Calculated properties

Crystal	Symmetry	System	Theory	Remark	Highest optical phonon frequency at Γ [cm⁻¹]	experiment
Ge3Sn	P63mc	-	PET-OMat-S (machine-learned potential)	without LO-TO splitting	252	-
W3GeSi5	Cm	-	PET-OMAD-S (machine-learned potential)	without LO-TO splitting	414	-
ordered Ga0.5Al0.5Sb	P-4m2	(001) in-plane biaxial strain of -3%, no out-of-plane cell relaxation	PET-OMAD-S (machine-learned potential)	without LO-TO splitting	347	-
ordered Hf0.5Ti0.5S2	P-3m1	biaxial ε∥ = +1%, (0001) plane	rev-vdW-DF2	without LO-TO splitting	341	-
ordered Zr0.5Ti0.5Se2	-	2D sheet, biaxial in-plane strain ε = +1.6%	PBE	without LO-TO splitting	264	-
SnAs2S2Te2	I-4m2	-	MACE-MPA-0 (machine-learned potential)	without LO-TO splitting	255	-
ordered MgSe0.4Te0.6	C2/m	+3.38% [100]/[010] shear strain	PBE	without LO-TO splitting	221	-
Hf3S4Se2	P-3m1	-	PBE+D3(BJ)	without LO-TO splitting	326	-
zinc-blende CdS	-	+2% strain along [111], no Poisson relaxation	AM05	without LO-TO splitting	228	CdS (F-43m): highest zone-centre phonon 246 cm⁻¹ (film, 4.1 nm, 100 K, in situ resonant Raman)
ordered Ba0.5Ca0.5Al4	Cmmm	-	MACE-MPA-0 (machine-learned potential)	without LO-TO splitting	332	-
K2PtBr4	P4/mmm	-	PBE	without LO-TO splitting	220	highest zone-centre phonon 232 cm⁻¹ (powder, far-infrared transmission)
NaZnP	P4/nmm	-3% uniaxial strain along [001]	PBEsol	without LO-TO splitting	304	-
In2Ga3SbAs4	R3m	-	PET-MAD-S 1.6 (machine-learned potential)	without LO-TO splitting	264	-
BaSr2Zr3O9	P4/mmm	-	rigid-ion Morse (force field)	without LO-TO splitting	879	-
wurtzite Si0.5Ge0.5	P63mc	+2.4% strain along [11-20], no Poisson relaxation	GFN1-xTB (tight binding)	without LO-TO splitting	320	Si0.5Ge0.5 (diamond-type random alloy, Fd-3m): highest zone-centre phonon 490 cm⁻¹ (film, 300 K, Raman scattering)
CsCl-type CsBr	-	-	PBE	without LO-TO splitting	55	highest zone-centre phonon 76.39 cm⁻¹ (measured phonon dispersion)
ordered HgS0.5Se0.25Te0.25	P3m1	constrained to the Cd4S2SeTe lattice	PET-OMat-S (machine-learned potential)	without LO-TO splitting	255	-
ordered Hg0.25Zn0.75S	Pm	at 3 GPa	PBEsol	without LO-TO splitting	359	-
ScTaO4	Cmc21	-	PET-OMat-S (machine-learned potential)	without LO-TO splitting	941	-
ScAl3N4	P3m1	-	PBE	without LO-TO splitting	784	-
HfTiO4	I-4m2	+0.8% biaxial strain in the (001) plane	MACE-MPA-0 (machine-learned potential)	without LO-TO splitting	589	-
ZrGeO4	Pmmm	-	PBE	without LO-TO splitting	833	ZrGeO4 (I41/a): highest zone-centre phonon 802 cm⁻¹ (powder, Raman spectroscopy)
BaGa2ZrO6	R32	-	MACE-MPA-0 (machine-learned potential)	without LO-TO splitting	692	-
ordered HgSe0.25Te0.75	R3m	-	Stillinger-Weber (force field)	without LO-TO splitting	202	-
TiS2	P-3m1	+2.4% strain along [1-100], no Poisson relaxation	LDA	without LO-TO splitting	383	-
delafossite ScCuO2	R-3m	+2.25% shear strain between [11-20] and [1-100]	r2SCAN+D3(BJ)	without LO-TO splitting	709	-
Mg6S4SeTe	P3m1	-	PET-MAD-S 1.6 (machine-learned potential)	without LO-TO splitting	403	-
alpha-GaN	-	-	r2SCAN+D4	without LO-TO splitting	706	highest zone-centre phonon 692 cm⁻¹ (300 K, inelastic x-ray scattering)
NbWHf2O8	Immm	-	MACE-MPA-0 (machine-learned potential)	without LO-TO splitting	670	-
B2 YZn	Pm-3m	biaxial ε∥ = -2%, (111) plane	r²SCAN	without LO-TO splitting	162	-
Al4PSb2As	Pmm2	at 2 GPa	PBEsol	without LO-TO splitting	402	-
RuCoPtSi6	Imm2	-	PET-OMat-S (machine-learned potential)	doubtful: it relaxed to a cell whose proportions differ from the given one's by over 8%; without LO-TO splitting	430	-